Computed values

B3PW91 gives 1T-hafnium diselenide ((0001) plane strained biaxially by +1.6%) a computed smallest valence-to-conduction band gap at the same k-point of 2.503 eV. As measured, unstrained HfSe2 (1T, P-3m1) has a smallest direct gap of 2.02 eV (reflectivity).
LDA gives Ga2O3 (gallium oxide) (Cc) an average distance from the O site to its first coordination shell of 1.867 angstrom.
HSE06@PBE gives β-germanium tetrabromide a computed bandgap energy of 4.17 eV.
GGA-PBEsol gives ordered SnS0.5Se0.5 (R-3m) an E_f of -0.45 eV per atom.